eulytine (bismuth orthosilicate), [001] axis strained uniaxially by +1.6%
functional: DFT (PBEsol)
V/N: 14.4 Å³/atom
experimental value: unstrained Bi4Si3O12 (I-43d): volume = 14.28 Å³/atom (diffraction)

tetragonal Sn<sub>2</sub>GeSi [P-4m2]
functional: DFT (PBEsol)
wavenumber of the lowest-lying optical phonon at the Brillouin zone centre (negative if imaginary): 57.99 1/cm

Ti3W2Al11 [P4mm], -1.6% uniaxial strain along [110]
functional: PET-OMat-S (machine-learned potential)
V/N: 15.4 Å³/atom

orthorhombic KEuSb<sub>3</sub> [Fddd]
functional: PBE+U
V/N: 34.7 Å³/atom

NaMgF3 [Pnma], +1.5% uniaxial strain along [100]
functional: HSE03
calculated band gap: 8.91 eV

TiF3, sheet, +1% biaxial strain in its plane
functional: HSEsol
remark: doubtful: this k-mesh is coarse for a metal
electron affinity: 4.06 eV

Sb<sub>6</sub>SSe<sub>2</sub>Te<sub>6</sub>, ultrathin sheet
functional: r2SCAN meta-GGA
calculated band gap: 0.97 eV

GaSBr, ultrathin sheet, with the lattice vectors of CrSBr
functional: DFT (PBEsol)
harmonic mean of the directional hole effective masses: 0.420 m_e

tetragonal FeCu<sub>3</sub> [P4/mmm]
functional: DFT (PBEsol)
length of lattice vector a: 3.532 Å
lattice constant c: 3.676 Å
mass per unit volume: 8.924 g/cm³
mean nearest-neighbor separation: 2.498 Å
min. Fe–1NN distance: 2.498 Å
maximum first-shell bond length around iron: 2.549 Å

tetragonal AgInHf<sub>2</sub>O<sub>6</sub> [P4/mmm]
functional: DFT (PBE)
heat of formation: -2.13 eV/atom

Al2BN3, sheet
functional: PBE+D3
wavenumber of the lowest-lying optical phonon at the Brillouin zone centre (negative if imaginary): 196.2 1/cm

cubic NiCu [Pm-3m]
functional: DFT (PBEsol)
magnetization M: 0.10 Bohr magnetons per atom

Ga<sub>2</sub>SeS, ultrathin sheet
functional: WC
remark: doubtful
electron affinity: 3.46 eV

tetragonal Fe<sub>2</sub>Pt<sub>3</sub>Ni<sub>3</sub> [P4mm], [001] axis strained uniaxially by -2%
functional: DFT (PBEsol)
N(E) within ~0.2 eV of E<sub>F</sub>: 0.891 states/eV per atom
spin polarization around the Fermi energy: -53.46 %
largest local magnetic moment (spin contribution): 3.057 μ_B
ΔE vs. the undeformed cell: 3.052 meV/atom

tetragonal dimanganese antimonide [P4/nmm], -2.4% (001) biaxial strain, out-of-plane dimension fixed
functional: SevenNet-l3i5 (machine-learned potential)
ΔE vs. the undeformed cell: 11.58 meV/atom
mean in-plane stress σ<sub>∥</sub> (positive = tensile): -4.874 GPa

tetragonal PbSrHf<sub>2</sub>O<sub>6</sub> [P4mm], with the lattice vectors of PbSrTi<sub>2</sub>O<sub>6</sub>
functional: DFT (PBE)
remark: doubtful; without LO-TO splitting
highest Γ-point phonon frequency: 852 1/cm